Computed values

Within PBEsol+SOC, BaMn₂Ge₂ [I4/mmm] (ferromagnetic configuration) is found to have a density of states within about 0.4 eV of the Fermi level of 0.660 states/eV per atom, a largest spin moment on one atom of 2.283 μB and a largest orbital moment on one atom, in size of 0.019 μB. When BaMn2Ge2 (I4/mmm) is measured, the ordered moment is 3.66 μB (for Mn, 2 K, neutron powder diffraction).
Within HSE06 hybrid DFT, LiNbIrAl [P-42m] (+1.6% (100) biaxial strain) is found to have a density of states within about 0.4 eV of the Fermi level of 0.135 states/eV per atom, an energy relative to the unstrained cell of 6.315 meV/atom and a mean in-plane stress, positive in tension of 4.283 GPa.
Within GGA-PBEsol, In₂Al₆N₄Sb₃As [Cm] is found to have a density of states within about 0.4 eV of the Fermi level of 0.181 states/eV per atom.
ZrNbPd₁₂Sb₂ [I4/mmm] (+1.6% [100] uniaxial strain, lateral dimensions fixed) was studied in HSE06 hybrid DFT, where its density of states within about 0.4 eV of the Fermi level equals 0.364 states/eV per atom.
Within HSE06 hybrid DFT, Mg3HfTi2Ag6 [Cmmm] (+2% uniaxial strain along [100]) is found to have a density of states within about 0.4 eV of the Fermi level of 0.438 states/eV per atom, a spin polarisation near the Fermi level of 7.37 % and a largest spin moment on one atom of 1.196 μB.
SnMoO₄ [I4₁md] was studied in mBEEF, where its density of states within about 0.4 eV of the Fermi level equals 0.151 states/eV per atom, its spin polarisation near the Fermi level equals 99.92 % and its largest spin moment on one atom equals 1.815 μB.
HfMo3V2N6 [P3m1] was studied in HSE06 hybrid DFT, where its density of states within about 0.4 eV of the Fermi level equals 0.282 states/eV per atom.
Hf₃ZrFe₄ [P4/mmm] was studied in LAK, where its density of states within about 0.4 eV of the Fermi level equals 0.234 states/eV per atom.